Simulation summary

Hf1 O1 Se1 (P4/nmm, #129), -1.5% biaxial strain in the (110) plane | MACE-MPA-0 (machine-learned potential) | volume 14.3 Å³/atom
fergusonite yttrium orthoniobate (C2/c, #15) | PET-OMat-S (machine-learned potential) | volume 12.7 Å³/atom; vs experimental value: volume 12.22 Å³/atom (diffraction)
germanium oxide (GeO2) (P2_1/c, #14) | LDA (remark: doubtful) | hole mass (harmonic mean over directions) 8.236 m_e
ordered TiNiGe0.25Si0.75 (Pm, #6) | PBEsol | shortest distance from Ti to its first shell of neighbours 2.560 Å | longest distance from Ti to its first shell of neighbours 3.237 Å
Gd2 In1 Pd6 (P-3m1, #164), +1.5% uniaxial strain along [0001], other dimensions held | r2SCAN | spin polarisation near the Fermi level 3.69 % | largest spin moment on one atom 7.092 μB | energy relative to the unstrained cell 1.806 meV/atom | uniaxial stress, positive in tension 1.933 GPa
MgK2SiTeSe3 (Cm) | r2SCAN | median energy of the optical transitions 6.171 eV
In2 Ni1 Pd9 (P4/mmm, #123) | r2SCAN (remark: doubtful) | volume 15.4 Å³/atom
C3 Mo1 Si1 V1 (P3m1, #156) | LDA (remark: doubtful: it includes the strain energy of another functional's geometry) | formation energy 0.24 eV/atom